r²SCAN+U with 3 eV on Fe predicts that spinel iron orthogermanate (u: Fe 3) has a η_OER of 0.77 V, a ΔG_O* − ΔG_OH* of 2.00 eV and a Gibbs free energy of OH adsorption of 0.45 eV.
DFT-r2SCAN gives Pt9Ag17Sb (R3m, #160) a bulk modulus B of 143 GPa.
r²SCAN+rVV10 predicts that Na3SF (Pnma, #62) has a bulk modulus B of 35 GPa.
DFT-r2SCAN gives a (110)-oriented TiRuGe surface (Ima2, #46) a specific surface energy of 2.08 J/m^2.
a fit to the RPA's screening (on r²SCAN's bands) predicts that AgMg2AlTe4 (I-42m, #121) has a screening wave vector of 1.13 Å⁻¹.
DFT-r2SCAN predicts that a (110)-oriented La3MgO surface (Pm-3m, #221) has a specific surface energy of 1.07 J/m^2.
DFT-r2SCAN gives spinel Ni3O4 a bulk modulus B of 210 GPa.
DFT-HSE06 predicts that KC4O3N2H4Br (P2_1/c, #14) has a calculated energy band gap of 4.46 eV.
r²SCAN+rVV10, against HSE06's band edges gives Li on the Mg site (Li_Mg) in Mg4Te3S (Pmm2, #25) a trap depth of the deepest defect level, relative to the nearest band edge of 0.68 eV and a dopant acceptor level above the VBM of 0.68 eV.
r²SCAN+rVV10 predicts that MgAs4 (P41212) has a mass density of 4.65 g/cm^3, an energy relative to competing phases of -43 meV/atom and a cohesive energy per atom of 3.11 eV atom⁻¹. In experiments on it, the density is 4.62 g/cm³.
DFT-r2SCAN predicts that Sc4Hf3O12 (P-1) has a cell volume per atom of 11.6 Å3/atom.
r²SCAN+rVV10 predicts that Hg2BeTe3 (Cmc2_1, #36) has a cell volume per atom of 29.9 Å3/atom.
DFT-r2SCAN predicts that LaNd2Co (Pnma, #62) has a heat of formation of -0.01 eV atom⁻¹.
r²SCAN+rVV10 gives a (111)-oriented Y6Cu2Ag surface (Immm, #71) a specific surface energy of 1.28 J/m^2.
DFT-r2SCAN gives PdGa6 (Cmcm) a bulk modulus B of 76 GPa.
DFT-HSE06 predicts that YSc3O6 (P21/m) has a calculated energy band gap of 4.29 eV.
DFT-r2SCAN predicts that a (102)-oriented HfCuSi2 surface (P4/nmm, #129) has a specific surface energy of 1.78 J/m^2.
DFT-r2SCAN gives Zr10Al6O (P-31m) a bulk modulus B of 107 GPa.
DFT-r2SCAN predicts that the (010) surface of Zr4BN2 (Cmmm) has a specific surface energy of 1.85 J/m^2.
r²SCANh predicts that TlPrTe2 (R-3m) has a heat of formation of -1.34 eV atom⁻¹.
r²SCAN+rVV10 predicts that Rb3Bi2I6Br3 (P2_1/c, #14) has a magnetization M of 0.00 Bohr magnetons per atom.
r²SCAN+rVV10 gives Cs2(OH)Cl (P2_1/m, #11) a heat of formation of -1.79 eV atom⁻¹.
r²SCAN+rVV10 predicts that Cr2VO8 (C2/m, #12) has a cell volume per atom of 12.7 Å3/atom.
DFT-HSE06 gives wurtz-kesterite Li2ZnSnS4 a calculated minimum direct band gap of 3.42 eV, a calculated Eg (with SOC) of 3.40 eV, a mass density of 3.15 g/cm^3 and an energy relative to competing phases of -19 meV/atom. In experiments on it, the band gap is 2.87 eV (powder, diffuse reflectance). In experiments on Li2ZnSnS4 (phase not stated), the density is 3.173 g/cm³ (calculated from X-ray cell).
r²SCANh gives Al15C8BiS8 (C2) a calculated Eg (with SOC) of 0.71 eV, a mass density of 3.20 g/cm^3 and an energy relative to competing phases of 137 meV/atom.
DFT-r2SCAN predicts that Al in dilute solid solution in NiPdSi2 (P2_1/m, #11) has a solution energy of Al of -0.53 eV, an enthalpy of solution of Al at saturation of 0.34 eV and a volume change per Al solute atom of 1.2 Å^3.
r²SCAN+U gives NiAlW2O8 (P1, #1) a modulus of rigidity of 96 GPa and a modulus of elasticity in tension of 249 GPa.
DFT-r2SCAN predicts that a (101)-oriented Sc5HfN5 surface (C2/m, #12) has a work function φ of 2.33 eV.
DFT-r2SCAN gives a (10-12)-oriented Ni5Si3 surface (P6_3/mcm, #193) (NM calculation) a specific surface energy of 1.51 J/m^2.
DFT-r2SCAN predicts that cadmium orthotellurate (P2_1/c, #14) has a bulk modulus B of 145 GPa.
HSE06, as a correction to r²SCAN gives the (110) surface of LiInSi2O6 (C2/c) a HSE06 electron affinity of 2.98 eV and a HSE06 E_vac − E_VBM at the most stable surface of 8.66 eV.
DFT-r2SCAN gives yttrium tungstate (C2/c, #15) a magnetization M of 0.00 Bohr magnetons per atom.